DFT results

scheelite-type NaIO4 in No. 88 by B3LYP (remark: of the electrons alone, at long wavelengths) → index of refraction 1.65, Δn 0.0359 [experimental value: refractive index 1.705 (powder, at 589 nm, in the basal plane, grain immersion in white light)]
face-centered cubic Ir by HSEsol → single-crystal elastic constant C33 717 GPa, single-crystal elastic constant C44 324 GPa, single-crystal elastic constant C66 324 GPa [experimental value: C44 262 GPa (fcc)]
δ′-Al3Li in No. 221 by PBE+D3 → single-crystal elastic constant C33 146 GPa, single-crystal elastic constant C44 46.0 GPa, single-crystal elastic constant C66 46.0 GPa
α-quartz-type GaAsO4 in P3121 by PBE+D3 → single-crystal elastic constant C33 95.4 GPa, single-crystal elastic constant C44 26.9 GPa, single-crystal elastic constant C66 15.8 GPa [experimental value: C33 103.5 GPa (single crystal, Brillouin spectroscopy), C44 30.7 GPa (single crystal, Brillouin spectroscopy), C66 19.2 GPa (experiment quoted from Cambon et al.)]
intermetallic YAu3 in No. 59 by PBEsol → V/N 19.1 Å³/atom
barium lanthanum indium selenide (BaLa2In2Se7) in No. 55 by r2SCAN+rVV10 → enthalpy of formation -1.72 eV per atom
211 MAX phase AlV2C by MS2 → a-axis lattice constant 2.885 angstrom, unit-cell parameter c 13.063 angstrom [experimental value: a = 2.91, c = 13.14 Å (powder, XRD)]
yellow-phase SnCsI3, geometry from r2SCAN plus rVV10 nonlocal correlation by HSE06 → calculated Eg 2.67 eV